Simulation summary

SrNdScGeO6(11-2) (Pc, No. 7) by DFT-r2SCAN => surface energy γ 1.31 J/m^2
Ag3In2(PO4)3 (C2/c, No. 15) by r²SCAN+rVV10 => ΔEf -1.89 eV atom⁻¹
Co8Al7 (P-3m1) by DFT-r2SCAN => V/N 11.3 Å³ per atom
Na3LiMo6Se8 (P1, No. 1) by DFT-HSE06 => calculated smallest direct band-gap energy Eg,dir 2.00 eV, calculated fundamental gap including spin–orbit effects 1.90 eV
Mo3C (P4/nmm, No. 129) by DFT-PBEsol => net magnetization 0.00 μB per atom
Ba16HgPt7O24 (Amm2, No. 38) by DFT-HSE06 => net magnetization 0.00 μB per atom
RbC9 (P6_3/mmc, No. 194) by DFT-r2SCAN => V/N 13.5 Å³ per atom
D022 HfGa3 (I4/mmm) by DFT-r2SCAN => V/N 16.8 Å³ per atom [experiment: volume = 17.01 Å³/atom (diffraction)]